Calculated properties

Task: estimate the r2SCAN+rVV10 result for PbLa2Te4 (I-42d).
Answer: atomic volume 32.8 Å^3/atom

Measurements on WB (I41/amd) find a volume of 10.27 Å³/atom (diffraction).
Q: What does DFT (r2SCAN) give for CrB-type WB?
A: The atomic volume is 10.3 Å^3/atom.

When Pd5In3 (Pbam) is measured, the volume is 16.35 Å³/atom (diffraction).
Q: What does DFT (r2SCAN) give for Pd5In3 (Pbam)?
A: The atomic volume is 16.7 Å^3/atom.

In the lab, VS (P63/mmc) shows a volume of 14.21 Å³/atom (diffraction).
Task: estimate the DFT (r2SCAN) result for VS (P63/mmc).
Answer: atomic volume 15.7 Å^3/atom

Q: What does r2SCAN+U give for TlBa2FeO5 (Ima2)?
A: The atomic volume is 16.7 Å^3/atom.

Task: estimate the DFT (r2SCAN) result for NdHfSbO6 (P312).
Answer: atomic volume 14.0 Å^3/atom

Task: estimate the r2SCAN+rVV10 result for ZnIn2TeSe3 (P2/m).
Answer: atomic volume 28.0 Å^3/atom

Task: estimate the r2SCAN+rVV10 result for ordered In0.2Al0.8As (Imm2).
Answer: atomic volume 23.7 Å^3/atom

Q: What does DFT (r2SCAN) give for SrNiSn (Pnma)?
A: The atomic volume is 23.0 Å^3/atom.

Task: estimate the r2SCAN+rVV10 result for RbHg2Br5 (P21/m).
Answer: atomic volume 32.5 Å^3/atom

Task: estimate the r2SCAN+rVV10 result for Sr3(SH)4S (C2).
Answer: atomic volume 23.8 Å^3/atom

Measurements on In4Te3 (Pnnm) find a volume of 31.62 Å³/atom (diffraction).
Task: estimate the HSEsol result for In4Te3 (Pnnm).
Answer: atomic volume 31.3 Å^3/atom

Task: estimate the optB86b-vdW result for ZnSb2F8 (P21/c).
Answer: atomic volume 14.4 Å^3/atom

Q: What does DFT (r2SCAN) give for Sc2Ti2O7 (Fd-3m)?
A: The atomic volume is 10.7 Å^3/atom.

In experiments on Cu2ZnGeSe4 (I-42m), the volume is 21.73 Å³/atom (diffraction).
Task: estimate the hybrid DFT (HSE06) result for stannite Cu2ZnGeSe4 (I-42m).
Answer: atomic volume 22.1 Å^3/atom

Task: estimate the DFT (r2SCAN) result for MgCr2Se4 (Fd-3m).
Answer: atomic volume 21.9 Å^3/atom